According to HISS, AgSbF6 (space group R-3) (under 3 GPa pressure) has a mean atomic volume of 15 A^3/atom. In experiments on AgSbF6 (Ia-3) at ambient pressure, the volume is 14.93 Å³/atom (diffraction).